crystal; space group; case; measured; method; remark; result
Ti-Co-Cu compound Ti3Co2Cu3; P-62m; -; -; EAM (force field); -; volume per atom 14.4 A^3/atom
ordered SrNi2Ge0.5Si0.5; P-3m1; neutral Si_Ni center (next to 3 Ge and 3 Ni), 32-atom supercell; -; MS-PBEl; -; DOS within ~0.4 eV of EF 0.544 states/eV per atom
Zr2BTe; P6_3/mmc; Br_Te center, dopant: Br, 12.5%; -; r2SCAN; -; DOS within ~0.4 eV of EF 0.408 states/eV per atom
Sr3NiIrO6 (strontium nickel iridium oxide); R-3c; -; ordered moment = 1.5 μB (rhombohedral chain structure (K4CdCl6-type), for Ni, 2 K, neutron powder diffraction); LDA; doubtful: the moment doesn't fit the electron count, so bands are partly filled on this k-mesh; maximum site-projected spin moment 1.470 Bohr magnetons
Au-In compound Au2In; I4/mcm; -; -; GAM; doubtful: it includes the strain energy of another functional's geometry; heat of formation 0.06 eV atom⁻¹
HfZrMo; I4mm; (100) surface, 6.7 Å film; -; HSE06; doubtful: the cells may differ in a second way, such as a distortion that only some of them made, so their differences needn't come from the stated change; E_vac − EF 3.30 eV
RaCa2As2 (radium calcium arsenide); P-3m1; (11-20) facet, 9.7 Å thick; -; r2SCAN; -; electron affinity 2.28 eV
Ti2Pt3Pd3; P63/mmc; neutral Pt-on-Pd antisite, 48-atom cell, from the pure elements; -; optB88-vdW; doubtful: it includes the strain energy of another functional's geometry; defect formation enthalpy ΔHf -0.22 eV
W-Mo-Ru compound W3Mo3Ru7; R3m; -; -; r2SCAN; -; DOS within ~0.4 eV of EF 0.972 states/eV per atom
CoBaS2O8; C2/m; neutral He_i center, 36-atom supercell; -; HSE06; -; "theoretical width of the largest electronic gap close to EF 4.874 eV; theoretical gap between the highest occupied and lowest unoccupied levels 4.874 eV; net spin magnetization integrated over the cell 9 Bohr magnetons; maximum site-projected spin moment 2.714 Bohr magnetons"
BaIrRhSi2 (barium iridium rhodium silicide); I-4m2; -; -; vdW-DF-cx; -; DOS within ~0.4 eV of EF 0.314 states/eV per atom
Bi2SbGaTe6; Pm; -; -; LDA; -; DOS within ~0.2 eV of EF 0.105 states/eV per atom
Mg6Ba2SiGe2; Amm2; -; -; SevenNet-l3i5 (machine-learned potential); -; "Voigt–Reuss–Hill shear modulus 17.58 GPa; Young's modulus (Voigt–Reuss–Hill average) 45.40 GPa; highest zone-center phonon frequency of the computed cell 238.4 cm⁻¹; enthalpy of mixing ΔH_mix from the P-62m end members Ba2Mg6Ge3 and Ba2Mg6Si3 1.243 meV per atom; Hill-averaged Poisson ratio 0.291; longitudinal sound speed in the polycrystalline material 4.230 km/s"
Rh-In compound RhIn2; Fm-3m; (111) facet, 10.9 Å thick; -; HSE06; -; DOS within ~0.2 eV of EF 0.491 states/eV per atom
UH2O4; Cmce; neutral U vacancy, 56-atom cell, from the pure elements; -; r²SCAN-L; doubtful: it includes the strain energy of another functional's geometry; defect formation enthalpy ΔHf 15.78 eV
Sc-Mn-Ga compound ScMn2Ga4; I4/mmm; Nb_Sc center, sublattice concentration 1/4; -; PBEsol; -; "DOS within ~0.4 eV of EF 0.596 states/eV per atom; electron spin polarization in an energy window around EF 7.11 %; net spin magnetization integrated over the cell 14.95 Bohr magnetons; maximum site-projected spin moment 2.110 Bohr magnetons"
Zr2TiIr2RhIn3; Amm2; -; -; PBEsol; doubtful: the average over energy may be far from the value at the Fermi level itself, and can even change the other way; DOS within ~0.4 eV of EF 0.554 states/eV per atom
Li8Pb3; C2/m; (110) surface, 12.1 Å film; -; r²SCAN+rVV10+SOC; -; specific surface energy 0.84 J m⁻²
Hf4SiC2; P2_1/m; Ge_C center, sublattice concentration 1/8; -; r²SCAN+SOC; doubtful: it includes the strain energy of another functional's geometry; substitution energy 2.51 eV
MnPtGe (manganese platinum germanide); P-6m2; (11-20) facet, 10.6 Å thick; -; r2SCAN; -; specific surface energy 1.27 J m⁻²
Ca-Cu-In compound CaCuIn; P31m; neutral Cu_In center, 27-atom cell, chemical potentials of the pure elements; -; r²SCAN-L; doubtful: it includes the strain energy of another functional's geometry; defect formation enthalpy ΔHf 0.92 eV
Mg2Sc2MnS6 (magnesium scandium manganese sulfide); -; (110)-oriented film, approximately 10 Å thick, indexed in the ordered unit cell, with Te on the outermost S sites; -; PBEsol; -; ionization potential 5.04 eV
GeSi7C7Sn; Cm; neutral Sn_Si center (site 2 of 7), 48-atom supercell; -; r2SCAN; -; DOS within ~0.4 eV of EF 0.072 states/eV per atom
Pb7S5SeTe; Imm2; neutral Te_Pb center (site 7 of 7), 28-atom cell, chemical potentials of the pure elements; -; r2SCAN; -; defect formation enthalpy ΔHf 2.38 eV
Hg3Zn2SeTe4; Imm2; (010) surface, 4.4 Å film; -; LDA; doubtful: it includes the strain energy of another functional's geometry; specific surface energy 0.27 J m⁻²
Na4Zn2TiSnS2Se6; Cm; -; -; SCAN; doubtful: it includes the strain energy of another functional's geometry; heat of formation -1.00 eV atom⁻¹
FeSi-type TcSi; -; Al_Si center, sublattice concentration 1/16; -; r²SCAN+SOC; -; DOS within ~0.4 eV of EF 0.665 states/eV per atom
KLaTi2O6; C2/m; F substituting for O (4-fold site), 1 in 18; -; HSE06; -; substitution energy 0.36 eV
(0001) hcp Co surface; P6_3/mmc; 17.9 Å thick; bulk Co (P63/mmc): band gap = 0 eV (a metal, no gap); PBEsol; -; theoretical Eg 0.00 eV
Nb3Si2 (niobium silicide); P4/mbm; (101) facet, 7.7 Å thick; -; r2SCAN; -; DOS within ~0.2 eV of EF 0.601 states/eV per atom
ZrS3 (zirconium sulfide); P2_1/m; two-dimensional (2D) nanosheet, 2-layer; bulk ZrS3 (P21/m): band gap = 1.91 eV; MS-PBEl; -; theoretical Eg 1.42 eV
YK2SbTe4; P2/m; I_Te center (next to 2 Sb and 1 Y), sublattice concentration 1/16; -; r2SCAN; -; "lattice parameter a 7.836 Å; b-axis length 4.587 Å; lattice constant c 8.526 Å; average distance from the dopant site to its 3 nearest neighbors 3.350 Å; volume change per atom 1.601 %"